Calculated properties

With PW91, we obtain for YGa2 (space group No. 191) an elastic constant C13 of 37.82 GPa, an elastic constant C33 of 96.70 GPa, an elastic constant C44 of 52.17 GPa, a Poisson's ratio (Hill average) of 0.217, a longitudinal speed of sound in a polycrystal of 4.906 km/s and a transverse speed of sound in a polycrystal of 2.951 km/s.

Calculations on HfTaB2 (space group No. 123) with DFT (PBEsol) yield an elastic constant C13 of 79.46 GPa, an elastic constant C33 of 515.4 GPa, an elastic constant C44 of 103.2 GPa, a Poisson's ratio (Hill average) of 0.245, a longitudinal speed of sound in a polycrystal of 5.710 km/s and a transverse speed of sound in a polycrystal of 3.317 km/s.

With PBE+D3(BJ), we obtain for InGaS2 (space group No. 160) an elastic constant C13 of 12.31 GPa, an elastic constant C33 of 38.21 GPa, an elastic constant C44 of 10.42 GPa and a Poisson's ratio (Hill average) of 0.255.

Experiment gives NiAl (Pm-3m) a Poisson's ratio of 0.307. With DFT (PBE), we obtain for NiAl (space group R-3m) (started as C2/m) an elastic constant C13 of 85.28 GPa, an elastic constant C33 of 323.8 GPa, an elastic constant C44 of 62.98 GPa, an energy relative to the CuPt type structure of 1.01 meV/atom, a Poisson's ratio (Hill average) of 0.314 and a longitudinal speed of sound in a polycrystal of 6.288 km/s.

Calculations on ZrAlC2 (space group No. 123) with DFT (r2SCAN) yield an elastic constant C13 of 122.2 GPa, an elastic constant C33 of 314.9 GPa, an elastic constant C44 of 97.89 GPa, a Poisson's ratio (Hill average) of 0.269, a longitudinal speed of sound in a polycrystal of 8.226 km/s and a transverse speed of sound in a polycrystal of 4.627 km/s.

Calculations on ScLuO3 (space group P-3m1) with DFT (PBEsol) yield an elastic constant C13 of 121.3 GPa, an elastic constant C33 of 212.4 GPa, an elastic constant C44 of 98.43 GPa, a Poisson's ratio (Hill average) of 0.386, a longitudinal speed of sound in a polycrystal of 5.501 km/s and a transverse speed of sound in a polycrystal of 2.371 km/s.

With DFT (PBEsol), we obtain for AlGaB2As4 (space group No. 111) an elastic constant C13 of 62.44 GPa, an elastic constant C33 of 184.6 GPa, an elastic constant C44 of 76.35 GPa, a Poisson's ratio (Hill average) of 0.228, a Vickers hardness (empirical estimate) of 9.638 GPa and a longitudinal speed of sound in a polycrystal of 6.116 km/s.

With DFT-LDA, we obtain for HgZnS2 (space group No. 186) an elastic constant C13 of 52.29 GPa, an elastic constant C33 of 127.3 GPa, an elastic constant C44 of 18.33 GPa, a Poisson's ratio (Hill average) of 0.361, a longitudinal speed of sound in a polycrystal of 3.979 km/s and a transverse speed of sound in a polycrystal of 1.855 km/s.

Calculations on In2AlP3 (space group No. 119) with DFT (PBE) yield an elastic constant C13 of 50.86 GPa, an elastic constant C33 of 97.26 GPa, an elastic constant C44 of 46.29 GPa, a Poisson's ratio (Hill average) of 0.273, a Vickers hardness (empirical estimate) of 5.394 GPa and a longitudinal speed of sound in a polycrystal of 5.374 km/s.

Calculations on D022 HfAl3 (space group I4/mmm) with DFT (r2SCAN) yield an elastic constant C13 of 53.34 GPa, an elastic constant C33 of 229.3 GPa, an elastic constant C44 of 101.5 GPa, a Poisson's ratio (Hill average) of 0.182, a longitudinal speed of sound in a polycrystal of 6.164 km/s and a transverse speed of sound in a polycrystal of 3.843 km/s.

With DFT (r2SCAN), we obtain for ZnSiN2 (space group No. 160) an elastic constant C13 of 91.18 GPa, an elastic constant C33 of 381.5 GPa, an elastic constant C44 of 81.05 GPa, a Poisson's ratio (Hill average) of 0.275, a longitudinal speed of sound in a polycrystal of 8.171 km/s and a transverse speed of sound in a polycrystal of 4.555 km/s.

Calculations on GaBAsSb (space group No. 160) with PBE+D3 yield an elastic constant C13 of 27.93 GPa, an elastic constant C33 of 187.8 GPa, an elastic constant C44 of 49.18 GPa, a Poisson's ratio (Hill average) of 0.198, a Vickers hardness (empirical estimate) of 8.645 GPa and a longitudinal speed of sound in a polycrystal of 5.253 km/s.